DFT (r2SCAN) predicts that TaCoNi4 (F-43m) has a ⟨V_Bader⟩(Ta) of 13.3 Å3, a ⟨V_Bader⟩(Co) of 12.0 Å3 and a ⟨V_Bader⟩(Ni) of 11.2 Å3.

DFT (r2SCAN) gives LaSc5Ir4 (P4/mmm) a La 5d partial density of states at the Fermi level per eV per La atom of 0.93, a La 4f partial density of states at the Fermi level per eV per La atom of 0.12, a Sc 3d partial density of states at the Fermi level per eV per Sc atom of 0.19 and an Ir 5d partial density of states at the Fermi level per eV per Ir atom of 0.16.

DFT (r2SCAN) gives Ta2Cu3Ge (P63/mmc) a Ta 5d orbital occupancy per atom of 4.2, a tantalum 5d band centre (filled states only, Fermi level at zero) of -1.91 eV, a Cu 3d orbital occupancy per atom of 9.7, a copper 3d band centre (filled states only, Fermi level at zero) of -3.45 eV, a Ge 4s orbital occupancy per atom of 1.4 and a germanium 4s band centre (filled states only, Fermi level at zero) of -9.80 eV.

DFT (r2SCAN) gives Hf2AlC (R-3m) a Hf 5d partial density of states at the Fermi level per eV per Hf atom of 0.34, an Al 3p partial density of states at the Fermi level per eV per Al atom of 0.19 and a C 2p partial density of states at the Fermi level per eV per C atom of 0.052.

DFT (r2SCAN) predicts that FeCo5 (Cmmm) has a volume of 11.1 Å^3/atom.

r²SCAN+rVV10 predicts that C16H19OP (Pc) has an electron band mass of 2.40 m_e.

r²SCAN+U predicts that FePd3O6 (Cmmm) has a Pd–O nearest-neighbor distance of 1.95 angstrom and a Fe–O nearest-neighbor distance of 2.16 angstrom.

hybrid DFT (HSE06) gives Na3CeU2Se6 (C2/m) a computed lowest direct bandgap of 0.90 eV.

DFT (r2SCAN) gives Ti6FeRu5 (Immm) a ⟨V_Bader⟩(Ti) of 9.2 Å3, a ⟨V_Bader⟩(Fe) of 15.8 Å3 and a ⟨V_Bader⟩(Ru) of 19.8 Å3.

DFT (r2SCAN) predicts that Nb4SnGeC2 (P-6m2) (remark: metallic, and in good metals electrons carry most of the heat) has a B/G of 2.14, a vl of 6.09 km/s, a transverse wave speed cT of 3.27 km/s, an average elastic wave velocity vm of 3.65 km/s, a T_Debye of 439 K and a glass limit of κ_lat of 1.1 W m-1 K-1.

DFT (r2SCAN) gives Lu(CO3)(OH) (P212121) an electron band mass of 4.90 m_e.

DFT (r2SCAN) gives MoPt7 (I4/mmm) a size of the spin moment per molybdenum atom with spin-orbit interaction included of 0.45 μB and a net spin moment μS from a spin-orbit calculation of 0.68 μB per formula unit.

r²SCAN+U gives Li3Cu4CrO8 (C2/m) a magnetic moment at the Cr site of 1.98 μB.

r²SCAN + spin-orbit coupling gives Tl2InAt3 (Immm) an energy separation of the spin-split valence bands of 0.00 meV, a valence-band spin-splitting constant of 0.00 eV Å, a spin-orbit-induced spin splitting in the conduction band of 0.00 meV and a CB spin-splitting coefficient α of 0.00 eV Å.

DFT (r2SCAN) predicts that Ca2Ir4GeP3 (P-4m2) has a computed VBM–CBM gap of 0.00 eV.

r²SCAN+rVV10 gives BaCaZnTe3 (Cmcm) a formation energy relative to the convex hull of 18 meV/atom, a cohesive energy of the solid of 3.78 eV/atom, a mass per unit volume of 5.27 g cm⁻³ and a heat of formation with spin-orbit effects included of -1.499 eV/atom.

hybrid DFT (HSE06) predicts that Mo2AsS2 (P21/m) has a computed VBM–CBM gap of 0.00 eV.

DFT (r2SCAN) gives SrCeMoN4 (P21/m) an energy separation ΔE to the next valence band of 0.30 eV.

r²SCAN+U gives FeCr4F12 (Immm) an ωp of 1.46 eV, a √⟨v_F²⟩ of 2.29 ×10⁵ m/s, a bulk resistivity × electron mean free path of 55.2 ×10⁻¹⁶ Ω m², a minimum plasma frequency of 0.03 eV, a Drude plasma energy (maximum over directions) of 1.89 eV and a ρ0λ along the best axis of 35.3 ×10⁻¹⁶ Ω m².

DFT (r2SCAN) predicts that SrIrAlSi2 (I-4m2) has an unscreened Drude ħω_p of 3.89 eV, a minimum unscreened plasma energy over polarizations of 2.72 eV, a lowest plasmon frequency of 16.15 eV, a solar absorptivity of the opaque material of 49 %, a fraction of daylight transmitted by a 10-nm-thick film of 27 % and a hyperbolic bandwidth of 0.00 eV.

DFT (r2SCAN) gives ordered V3Sn0.75Si0.25 (Pmmm) a total magnetic moment per atom of 0.00 Bohr magnetons per atom.

r²SCAN+rVV10 gives Ba2MnScSe5 (Cmc21) a maximum ρλ over the transport axes of 584 ×10⁻¹⁶ Ω m² and a degree of spin polarization of the current of 100 %.

r²SCAN+rVV10 gives Al2Si2O5(OH)4 (Cc) a band gap pressure coefficient of 58.6 meV/GPa, a computed hydrostatic deformation potential of the gap (dE_g/dlnV) of -2.98 eV, a computed derivative of the smallest direct gap with respect to ln V of -2.13 eV and a modulus of hydrostatic compression of 50.8 GPa. In experiments on Al2Si2O5(OH)4 (P1), the bulk modulus is 66.39 GPa (powder, synchrotron X-ray diffraction in a diamond anvil cell to 3 GPa).

r²SCAN+rVV10 predicts that CaLa2Se4 (Fd-3m) has a heat of formation of -2.20 eV/atom.

r²SCAN shifted to the HSE06 gap predicts that Cs2Nb4O11 (Imma) has a n∞ of 2.04, a high-frequency relative permittivity of 4.15, a refractive index at 589 nm of 2.10, a long-wavelength refractive-index anisotropy of 0.102, an optical birefringence at 589 nm of 0.119 and a constringence of 23.

DFT (r2SCAN) predicts that TiNb5Rh6 (Immm) has an unscreened Drude ħω_p of 3.04 eV, a minimum unscreened plasma energy over polarizations of 2.43 eV, a lowest plasmon frequency of 10.28 eV, a quasi-static Q_LSPR (−ε1/ε2) at 633 nm of 0.03, a solar absorptivity of the opaque material of 38 % and a fraction of daylight transmitted by a 10-nm-thick film of 18 %.

r²SCAN+rVV10 shifted to the HSE06 gap gives Hg2OI (C2/c) a computed onset energy in excess of the band gap Eg of 0.38 eV, a direct absorption onset at α = 10 μm⁻¹ of 2.62 eV, an α_direct at λ = 589 nm of 4.2 per μm and an ideal solar cell efficiency η (thickness L = 0.5 μm, direct absorption) of 18.4 %.

DFT (r2SCAN) gives Rh3Si (Pnma) an unscreened Drude ħω_p of 3.31 eV, a minimum unscreened plasma energy over polarizations of 2.85 eV, a lowest plasmon frequency of 21.32 eV, a quasi-static Q_LSPR (−ε1/ε2) at 633 nm of 0.16, a solar absorptivity of the opaque material of 35 % and a fraction of daylight transmitted by a 10-nm-thick film of 17 %.

DFT (r2SCAN) gives Sc2Ag4Zn5 (Fmmm) a Sc 3d partial density of states at the Fermi level per eV per Sc atom of 1.51, an Ag 4d partial density of states at the Fermi level per eV per Ag atom of 0.038 and a Zn 3d partial density of states at the Fermi level per eV per Zn atom of 0.010.

DFT (r2SCAN) predicts that CuHgPdO4 (Imma) has a formation energy relative to the convex hull of 20 meV/atom, a cohesive energy of the solid of 3.37 eV/atom, a mass per unit volume of 8.38 g cm⁻³ and a heat of formation with spin-orbit effects included of -0.543 eV/atom.

DFT (r2SCAN) predicts that K2RhO3 (P63/mcm) has a heat of formation of -1.29 eV/atom.

DFT (r2SCAN) predicts that Ti3Nb2Rh2 (I4/mmm) has an absorption cross section per particle volume (C_abs/V) for a small sphere immersed in water, 400 to 700 nm of 13 μm²/μm³ and an absorption cross section per particle volume (C_abs/V) for a small sphere immersed in water, 700 to 1350 nm of 3.2 μm²/μm³.